DFT results

Compound & Symmetry & Case & Method & Remark & Result & experimental value \\
\hline
SrSO3 & P21/m & - & PBEsol & - & average volume per atom 14 Å³/atom & - \\
NiCoMn & I4mm & - & PET-OMat-S (machine-learned potential) & - & ΔH$_f$ 0.0 eV per atom & - \\
AlGaP$_2$ & P$\bar{4}$m2 & - & PBEsol & - & hole effective mass (harmonic mean over directions) 0.270 m₀ & - \\
GaInSeTe & - & two-dimensional structure, parallel bilayer, Se-on-Te stacking & HSE06@PBE & doubtful & conduction band minimum below the vacuum level 3.4 eV & - \\
wurtzite aluminum arsenide & P6$_3$mc & - & PBE & - & average volume per atom 24 Å³/atom & AlAs (F-43m): volume 22.67 Å³/atom (diffraction) \\
AlLu$_2$LaO$_6$ & R3 & - & SevenNet-0 (machine-learned potential) & - & bulk modulus B 152 GPa & - \\
InGaS2 & - & sheet, two layers, turned 180°, S over S & r2SCAN+D4 & doubtful & conduction band minimum below the vacuum level 4.1 eV & - \\
MoTaS$_4$ & P$\bar{6}$m2 & - & SCAN & doubtful: it includes the strain energy of another functional's geometry & ΔH$_f$ -1.1 eV per atom & - \\
ZrSSe & - & two-dimensional structure, 180°-twisted bilayer, S-on-Se stacking & HSE06@PBE & - & calculated energy band gap 1.3 eV & - \\
SnZn$_2$Ru$_4$Ge & P4/mmm & superlattice, 3/3 stacking & r2SCAN & - & ΔH$_f$ 0.0 eV per atom & - \\
indium monoselenide & - & two-dimensional structure, 180°-twisted bilayer, Se-on-In stacking & PBE+D3(BJ) & - & IP 5.7 eV & - \\
ZrHfSe$_2$Te$_2$ & Pm & - & r2SCAN & - & calculated energy band gap 0.0 eV & - \\
PtMnTe$_2$ & Pmma & - & PET-OMat-S (machine-learned potential) & - & bulk modulus B 70 GPa & - \\
CuI & - & sheet, two layers, turned 180°, I over a hollow & r2SCAN+D3(BJ) & - & calculated energy band gap 2.3 eV & - \\
ZnMgSe$_2$ & Pmc2$_1$ & superlattice, 3/3 stacking & PBEsol & - & volumetric mass density 4.246 g/cm3; average nearest-neighbor distance 2.483 Å; unit-cell edge length a 12.40 Å; unit-cell edge length b 7.062 Å; c-axis length 6.636 Å; average distance from Zn to its 4 nearest neighbors 2.454 Å & - \\
WSTe & - & two-dimensional structure, parallel bilayer, S-on-Te stacking & HSE06 & doubtful & conduction band minimum below the vacuum level 2.9 eV & - \\